We ran PET-OMat-S (machine-learned potential) on bcc In and found that its atomic volume is 27.7 Å³/atom. Measurements on In (I4/mmm) find a volume of 26.14 Å³/atom (diffraction). We ran MACE-MPA-0 (machine-learned potential) on RbCsClI (P4mm, #99) and found that its lowest ω_opt(Γ) (< 0 if imaginary) is 23.94 cm^-1. When TiHf₂TaSi₄ (titanium hafnium tantalum silicide) (Pmmm, #47) is calculated with PET-OMat-S (machine-learned potential), the atomic volume is 16.5 Å³/atom. We ran GGA-PBE on BaAl₂TiO₆ (barium aluminum titanium oxide) (P4/mmm, #123) and found that its effective mass of electrons is 0.99 mₑ. When Pr₂MgSnO₆ (praseodymium magnesium tin oxide) (P4/mmm, #123) (P = 5 GPa) is calculated with GGA-PBEsol, the average DOS within approximately ±0.2 eV of the Fermi level is 1.740 states/eV per atom, the spin polarisation in the vicinity of the Fermi level is 100 % and the maximum atom-resolved spin moment is 1.917 Bohr magnetons. When Ga₃PAs₂ (Cm, #8) (uniaxial strain ε = -2% along [010]) is calculated with GFN1-xTB (tight binding) (remark: without LO-TO splitting), the top zone-centre optical mode is 322 cm^-1. When YGaAl₂N₄ (yttrium gallium aluminum nitride) (P2/m, #10) (with the lattice vectors of YScAl₂N₄) is calculated with r²SCAN, the computed Eg (direct) is 1.593 eV. We ran HSE06@PBE on In₅GaP₆ (indium gallium phosphide) (Pm, #6) (-4.5% strain along [010], no Poisson relaxation) and found that its computed Eg (direct) is 1.524 eV. When Sc₂InN₃ (scandium indium nitride) (Immm, #71) (P = 2 GPa) is calculated with HSEsol, the computed Eg (direct) is 2.810 eV. We ran optB88-vdW on TaPt2Se6 (C2/m) and found that its E_f is -0.45 eV atom⁻¹. We ran r²SCAN on Cr₃V₂O₈ (chromium vanadium oxide) (P2₁, #4) and found that its maximum atom-resolved spin moment is 2.970 Bohr magnetons. We ran B3LYP on Al₂O₃ (aluminum oxide) (R3̄, #148) (under +3% shear between [11̄00] and [0001]) and found that its computed band gap Eg is 8.08 eV. When unstrained Al2O3 (phase not stated) is measured, the band gap is 9.0 eV. When intermetallic CoPt₂Ni₃ (Cm, #8) (+1.6% biaxial strain parallel to (100)) is calculated with GGA-PBEsol, the lattice parameter along the a axis is 10.86 Å, the cell length b is 2.677 Å, the c-axis lattice parameter is 5.224 Å, the ρ_calc is 14.03 g cm⁻³, the average nearest-neighbor distance ⟨dNN⟩ is 2.522 Å and the shortest bond length from Pt to its first coordination sphere is 2.521 Å. We ran GGA-PBEsol on AlHf₅SiC₃ (R3m, #160) (+2% biaxial strain parallel to (0001)) and found that its atomic volume is 15.5 Å³/atom. We ran GGA-PBE on trigonal Se (P3₂21, #154) (remark: doubtful: it relaxed to a cell whose proportions differ from the given one's by over 8%) and found that its bulk modulus K is 10 GPa. Measurements on Se (P3221) find a bulk modulus of 8.3 GPa (298 K). When Y₂GeSiO₇ (Cm, #8) is calculated with HSEsol, the computed Eg (direct) is 6.156 eV. We ran DFT-LDA on ordered W₀.₁₂₅Mo₀.₈₇₅ (P2/m, #10) (under biaxial strain of +2.4% in the (100) plane, other dimensions fixed) and found that its computed band gap Eg is 0.00 eV. We ran SevenNet-l3i5 (machine-learned potential) on M'-TaLuO₄ (P2/c, #13) (uniaxial strain ε = +1% along [010]) and found that its atomic volume is 12.7 Å³/atom. When unstrained TaLuO4 (P2/c) is measured, the volume is 11.92 Å³/atom (diffraction). We ran GGA-PBEsol on Ca₂Ge (calcium germanide) (P6₃/mmc, #194) and found that its E_f is -0.61 eV atom⁻¹. We ran DFT-LDA on cubic SnSrO₃ (Pm3̄m, #221) (P = 2.5 GPa) and found that its atomic volume is 13.0 Å³/atom. Measurements on SnSrO3 (Pnma) at ambient pressure find a volume of 13.07 Å³/atom (diffraction). When BaHfO2S (P4/mmm) (at 3 GPa) is calculated with SevenNet-l3i5 (machine-learned potential), the atomic volume is 17.9 Å³/atom. When AlB2-type Ga₂Ca (P6/mmm, #191) is calculated with PET-OMAD-S (machine-learned potential) (remark: doubtful: it relaxed to a cell whose proportions differ from the given one's by over 8%), the E_f is -0.51 eV atom⁻¹. In the lab, Ga2Ca (P63/mmc) shows a formation enthalpy of -116 kJ/mol (give or take 0.05, at 298 K, by liquid-gallium solution calorimetry). When AlGa₅PAs₅ (Pm, #6) is calculated with GFN1-xTB (tight binding), the ΘD (elastic) is 290.0 K. We ran SevenNet-l3i5 (machine-learned potential) on KLiWCl6 (F-43m) and found that its atomic volume is 26.3 Å³/atom. We ran GGA-PBEsol on B2 RuSi (remark: doubtful) and found that its average DOS within approximately ±0.2 eV of the Fermi level is 0.136 states/eV per atom. We ran r²SCAN on Al₂Ga₄P₃As₃ (P3m1, #156) and found that its effective mass of electrons is 0.15 mₑ. We ran vdW-DF-C09 on GaBN₂ (Aem2, #39) (remark: doubtful) and found that its mh* (harmonic average over directions) is 1.162 mₑ. We ran GGA-PBE on CoNi3B2 (C2) (-1.2% biaxial strain in the (100) plane) and found that its maximum distance from B to its first-shell neighbors is 2.152 Å and its out-of-plane strain ε⊥ for the (100) orientation is 1.235 %. We ran GGA-PBE on RbKMnF₄ (rubidium potassium manganese fluoride) (I4mm, #107) (+1.5% biaxial strain parallel to (100)) and found that its c-axis lattice parameter is 13.92 Å, its ρ_calc is 3.298 g cm⁻³, its average nearest-neighbor distance ⟨dNN⟩ is 2.328 Å, its shortest bond length from F to its first coordination sphere is 2.124 Å, its maximum distance from F to its first-shell neighbors is 2.176 Å and its out-of-plane strain ε⊥ for the (100) orientation is -0.948 %. When rhombohedral AlLaO₃ is calculated with r²SCAN, the E_f is -3.69 eV atom⁻¹. In the lab, it shows a formation enthalpy of -3588 kJ/mol for La2Al2O6 (298 K). When SnPbPCl (R3m, #160) is calculated with PET-OMat-S (machine-learned potential), the lowest ω_opt(Γ) (< 0 if imaginary) is 57.35 cm^-1. We ran SevenNet-l3i5 (machine-learned potential) on intermetallic Ag₃Au₅ (I4/mmm, #139) (+2% biaxial strain parallel to (110)) and found that its energy difference ΔE with respect to the unstrained lattice is 2.565 meV/atom and its mean in-plane stress (negative in compression) is 1.052 GPa.